DFT results

Task: estimate the DFT-r2SCAN result for scheelite-type hafnium germanate.
Answer: average volume per atom 10.3 A^3/atom
When it is measured, the volume is 10.34 Å³/atom (diffraction).

Q: What does r2SCAN+D3(BJ) give for beta-indium(II) selenide in P63/mmc (+1% uniaxial strain along [0001])?
A: The average volume per atom is 29.9 A^3/atom.